| Formula | Symmetry | Case | Functional | Remark | Result | lab value |
|---|---|---|---|---|---|---|
| ordered Cd0.5Zn0.5S0.5Se0.5 | P3m1 | (0001) biaxial strain, ε = +1.2% | Stillinger-Weber (force field) | - | lowest optical-branch frequency at the BZ center (negative for an imaginary mode) 89.02 cm⁻¹ | - |
| GaEuO3 | C2/m | - | PBEsol | - | electronic density of states near the Fermi level (within about 0.2 eV) 0.881 states/eV per atom; degree of spin polarisation around E_F 100 %; maximum atom-resolved spin moment 5.962 μ_B | - |
| tetragonal InAgS2 | - | (110) biaxial strain, ε = -1% | PBEsol | - | lowest optical-branch frequency at the BZ center (negative for an imaginary mode) 31.05 cm⁻¹ | - |
| Al4N3P | P-6m2 | - | PBE+D3(BJ) | - | formation energy -0.26 eV per atom | - |
| Hg3Mg3BeTe7 | R3m | - | LDA | - | formation energy -0.42 eV per atom | - |
| Si4CSn3 | Pm | [100] axis strained uniaxially by +1.6% | r2SCAN | - | maximum first-shell Si–neighbour separation r_max 2.715 Å; ⟨ε_⊥⟩ -0.466 % | - |
| L10 FePd | - | - | PET-OMat-S (machine-learned potential) | - | Voigt–Reuss–Hill shear modulus 74.47 GPa; Young's modulus E in the Hill approximation 189.9 GPa; elastic modulus C11 267.5 GPa; elastic modulus C12 32.17 GPa; elastic modulus C13 111.3 GPa; elastic modulus C33 228.6 GPa | - |
| ordered Hf0.5Zr0.5Cl4 | P2 | (001) biaxial strain, ε = +1.5% | HSE06@PBE | - | calculated bandgap energy 5.25 eV | - |
| CdCl2-type NiI2 | - | - | r2SCAN0 | not the ground state | maximum atom-resolved spin moment 1.572 μ_B | ordered moment = 1.6 μB (for Ni, 4.2 K, neutron diffraction) |
| wurtzite MgTe | P63mc | +2% uniaxial strain along [1-100] | LDA | - | mean atomic volume 33.3 Å³/atom | unstrained MgTe (P63mc): volume = 32.42 Å³/atom (diffraction) |
| CaLa | P4/mmm | - | r2SCAN | - | lowest optical-branch frequency at the BZ center (negative for an imaginary mode) 100.6 cm⁻¹ | - |
| TaPtS4 | P2/m | - | optB88-vdW | - | electronic density of states near the Fermi level (within about 0.2 eV) 0.568 states/eV per atom | - |